formula	space group	system	functional	result	measured
Ag$_{3}$Bi$_{2}$Pr	P-3m1, trigonal	-	DFT-PBEsol	formation energy -0.23 eV/atom	-
Zr<sub>3</sub>SSe<sub>3</sub>Te<sub>2</sub>	P3m1, no. 156	-2.4% biaxial strain in the (0001) plane	rev-vdW-DF2	calculated band gap 0.00 eV	-
C<sub>28</sub>H<sub>24</sub>N<sub>2</sub>O<sub>4</sub>Se<sub>4</sub>	P-1, no. 2	-	HSE06+D3	density 1.905 g/cm³; mean distance to the nearest neighbour 1.210 Å; lattice constant a 4.926 Å; lattice constant b 11.07 Å; lattice constant c 12.94 Å; mean distance from the Se site to its 2 nearest neighbours 1.864 Å	-
D024 Pt<sub>3</sub>Ti	-	+1.5% biaxial strain in the (10-10) plane	DFT-PBEsol	volume 15.1 Å³/atom	unstrained Pt3Ti (P-3m1): volume 14.61 Å³/atom (diffraction)
Bi<sub>4</sub>Cu<sub>2</sub>Mg<sub>2</sub>Ba<sub>3</sub>	P-3m1, no. 164	-	DFT (LDA)	volume 30.0 Å³/atom	-
Al<sub>6</sub>AgCo<sub>5</sub>	Cmmm, no. 65	-	DFT-r2SCAN	density 6.419 g/cm³; mean distance to the nearest neighbour 2.447 Å; lattice constant a 4.085 Å; lattice constant b 12.27 Å; lattice constant c 5.829 Å; mean distance from the Ag site to its 14 nearest neighbours 2.723 Å	-
Rh<sub>2</sub>Ru<sub>2</sub>WNb	Imm2, no. 44	-	DFT-HSE06	volume 15.0 Å³/atom	-
AlAu<sub>2</sub>Ca	P6<sub>3</sub>/mmc, no. 194	-	PET-OMAD-S (machine-learned potential)	volume 20.1 Å³/atom	-
NaAu3TiTe4	P-43m	-	DFT (LDA)	electron effective mass 0.21 m_e	-
C5FeO5	C2/c	+1% biaxial strain in the (001) plane	HISS	calculated band gap 5.44 eV	-
SnSi<sub>4</sub>O<sub>9</sub>	C2, no. 5	at 4.5 GPa	GW (G₀W₀@r²SCAN)	calculated band gap 5.35 eV	-
Cu<sub>7</sub>Rh	Fm-3m, no. 225	-1% biaxial strain in the (001) plane	DFT-PBEsol	volume 11.6 Å³/atom	-